[GGA-PBE] Au (Fm-3m): elastic constant C44 = 29.36 GPa [experiment: C44 42 GPa (cubic, single crystal, 296.5 K)]
[r²SCAN] rock-salt TiN (Fm-3m): elastic constant C44 = 177.7 GPa [experiment: C44 170 GPa (cubic)]
[Stillinger-Weber (force field)] Zn₃Cd₃S₄Se₂ (P3m1, no. 156): elastic constant C44 = 33.78 GPa
[MACE-MPA-0 (machine-learned potential)] AlSc₄N₅ (R3̄m, no. 166): elastic constant C44 = 141.2 GPa, Poisson's ratio (Hill average) = 0.209, longitudinal speed of sound in a polycrystal = 9.855 km/s, transverse speed of sound in a polycrystal = 5.977 km/s, elastic Debye temperature = 887.0 K
[rVV10] Sn₃WTe₈ (P6̄m2, no. 187), with the lattice vectors of WMo₃Te₈ (remark: doubtful: differences from other cells or methods may come from unequal k-meshes, smearings or other settings): elastic constant C44 = 15.32 GPa
[SevenNet-0 (machine-learned potential)] Cu2ClI (P3m1): elastic constant C44 = 8.42 GPa
[MACE-MPA-0 (machine-learned potential)] Al₃P₂As (I4̄m2, no. 119): elastic constant C44 = 58.04 GPa, Poisson's ratio (Hill average) = 0.304, Vickers hardness (empirical estimate) = 6.348 GPa, longitudinal speed of sound in a polycrystal = 7.300 km/s, transverse speed of sound in a polycrystal = 3.872 km/s, elastic Debye temperature = 463.3 K
[rigid-ion Morse (force field)] ilmenite-type MgGeO3 (R-3), on the lattice of MgTiO3: elastic constant C44 = 42.73 GPa, Poisson's ratio (Hill average) = 0.278, longitudinal speed of sound in a polycrystal = 7.044 km/s, transverse speed of sound in a polycrystal = 3.903 km/s, elastic Debye temperature = 589.9 K [experiment: unstrained MgGeO3 (ilmenite structure, R-3): longitudinal speed of sound 7.97 km/s (polycrystal), transverse speed of sound 4.21 km/s (polycrystal)]
[SevenNet-0 (machine-learned potential)] Pb2ZrHfO6 (P4/mmm): elastic constant C44 = 59.06 GPa
[PET-OMat-S (machine-learned potential)] Cu6GaBi (P-6m2): elastic constant C44 = 43.54 GPa
[GGA-PBEsol] CdLi (Fd3̄m, no. 227), with the lattice vectors of LiAl: elastic constant C44 = 45.87 GPa, Poisson's ratio (Hill average) = 0.369
[PET-MAD-S 1.6 (machine-learned potential)] InSc₂YN₄ (I4/mmm, no. 139): elastic constant C44 = 127.5 GPa, Poisson's ratio (Hill average) = 0.225, longitudinal speed of sound in a polycrystal = 7.738 km/s, transverse speed of sound in a polycrystal = 4.608 km/s, elastic Debye temperature = 653.0 K
[PET-OMat-S (machine-learned potential)] SnNiAuIn (P3m1, no. 156): elastic constant C44 = 38.57 GPa, Poisson's ratio (Hill average) = 0.349, longitudinal speed of sound in a polycrystal = 3.511 km/s, transverse speed of sound in a polycrystal = 1.692 km/s, elastic Debye temperature = 208.0 K
[SevenNet-0 (machine-learned potential)] CrInCN (P4/mmm, no. 123): elastic constant C44 = 82.94 GPa, Poisson's ratio (Hill average) = 0.350, longitudinal speed of sound in a polycrystal = 6.445 km/s, transverse speed of sound in a polycrystal = 3.093 km/s, elastic Debye temperature = 455.6 K
[PBEsol+D3(BJ)] TeO2 (P42/mnm): elastic constant C44 = 45.78 GPa, Poisson's ratio (Hill average) = 0.367 [experiment: TeO2 (tetragonal, P41212): Poisson's ratio 0.314 (298 K, Hill average from single-crystal constants, ultrasonic pulse)]
[PET-MAD-S 1.6 (machine-learned potential)] Cd₆S₃SeTe₂ (P3m1, no. 156): elastic constant C44 = 12.60 GPa
[MACE-MPA-0+D3(BJ) (machine-learned potential)] KSbS₂ (R3̄m, no. 166): elastic constant C44 = 27.59 GPa, Poisson's ratio (Hill average) = 0.288, longitudinal speed of sound in a polycrystal = 4.454 km/s, transverse speed of sound in a polycrystal = 2.431 km/s, elastic Debye temperature = 273.1 K
[MACE-MPA-0 (machine-learned potential)] NbSn2O6 (P-3m1) (remark: doubtful: it relaxed to a cell whose proportions differ from the given one's by over 8%): elastic constant C44 = 99.72 GPa
[MACE-MPA-0 (machine-learned potential)] AlW₄C₃ (P6₃/mmc, no. 194): elastic constant C44 = 125.7 GPa, Poisson's ratio (Hill average) = 0.329, longitudinal speed of sound in a polycrystal = 5.410 km/s, transverse speed of sound in a polycrystal = 2.734 km/s, elastic Debye temperature = 401.6 K
[GGA-PBE] L21-AlNi₂Ti: elastic constant C44 = 96.58 GPa, Poisson's ratio (Hill average) = 0.326, longitudinal speed of sound in a polycrystal = 6.359 km/s, transverse speed of sound in a polycrystal = 3.235 km/s, elastic Debye temperature = 461.1 K [experiment: Debye temperature 411 K (calorimetric, low-temperature specific heat)]
[PET-MAD-S 1.6 (machine-learned potential)] TiNb₂TaN₄ (R3m, no. 160): elastic constant C44 = 156.2 GPa, Poisson's ratio (Hill average) = 0.317, longitudinal speed of sound in a polycrystal = 6.441 km/s, transverse speed of sound in a polycrystal = 3.336 km/s, elastic Debye temperature = 507.5 K
[PET-OMAD-S (machine-learned potential)] ScSrB₄C₄ (P4/m, no. 83): elastic constant C44 = 57.07 GPa, Poisson's ratio (Hill average) = 0.234, longitudinal speed of sound in a polycrystal = 8.953 km/s, transverse speed of sound in a polycrystal = 5.278 km/s, elastic Debye temperature = 805.4 K
[GGA-PBEsol] NiCd3 (Pm-3m): elastic constant C44 = 47.21 GPa, Poisson's ratio (Hill average) = 0.357, longitudinal speed of sound in a polycrystal = 3.821 km/s, transverse speed of sound in a polycrystal = 1.800 km/s, elastic Debye temperature = 234.2 K
[GGA-PBE] TaWMo2 (Fm-3m): elastic constant C44 = 97.09 GPa, Drude plasma energy (mean over directions) = 7.306 eV, resistivity times mean free path, ρλ (mean over directions) = 7.732 10⁻¹⁶ Ω m², Poisson's ratio (Hill average) = 0.308, longitudinal speed of sound in a polycrystal = 5.385 km/s, transverse speed of sound in a polycrystal = 2.838 km/s